DFT results

Sb2S2BrI in Pmn2_1, isolated sheet, 1 layer by PBE0@PBE (remark: doubtful: the step to a band edge, which was taken from another method's bands, may not hold here) -> computed band gap 3.3 eV
ScInAl2Zn2O8 in Pm by GGA-PBE -> computed band gap 2.3 eV
WZ aluminium arsenide by r²SCAN -> computed band gap 2.1 eV [measured: AlAs (zincblende, F-43m): band gap = 2.15 eV (298 K)]
molybdic anhydride-II by HSE06@PBE -> computed band gap 3.3 eV [measured: MoO3 (Pnma): band gap = 2.8 eV (powder, diffuse reflectance)]
FePd2Ni4 in C2/m by GGA-PBEsol -> computed band gap 0.0 eV
CdZnS2 in P3m1, (11-20) facet, 5.9 Å film by PBE0@PBE -> computed band gap 4.1 eV
Hf2CO in R-3m, (10-10) facet, 3.7 Å film by r²SCAN -> computed band gap 0.0 eV
Pb2SSe in R-3m, (11-20) facet, 8.6 Å film by HSE06@PBE -> computed band gap 1.9 eV [measured: bulk PbS0.5Se0.5 (alloy, Fm-3m): band gap = 0.33 eV (300 K)]
AlGa3As4 in Cm by LDA -> computed band gap 0.7 eV [measured: Ga0.75Al0.25As (alloy, F-43m): band gap = 1.81 eV (film, 300 K, direct, reflectivity)]
β-NaS in P63/mmc by GGA-PBEsol -> computed band gap 1.1 eV
CaAl2C2 in P2/m, (1 1 0) facet, 10.0 Å film by GGA-PBEsol -> computed band gap 0.0 eV
Mo4S3Se2Te3 in Pm by HSE -> computed band gap 1.1 eV